Simulation summary

Pt7Cu (space group Fm-3m), +2% uniaxial strain along [111]
functional: DFT (r2SCAN)
lattice constant a: 7.832 Å
density: 19.77 g/cm³
mean distance to the nearest neighbour: 2.745 Å
shortest distance from Pt to its first shell of neighbours: 2.745 Å
longest distance from Pt to its first shell of neighbours: 2.793 Å
mean transverse strain: -0.627 %
observed: unstrained Pt7Cu (Fm-3m): a = 7.789 Å (diffraction); unstrained Pt7Cu (kitagohaite, Ca7Ge type, Fm-3m): density 19.958 g/cm³ (calculated from X-ray cell)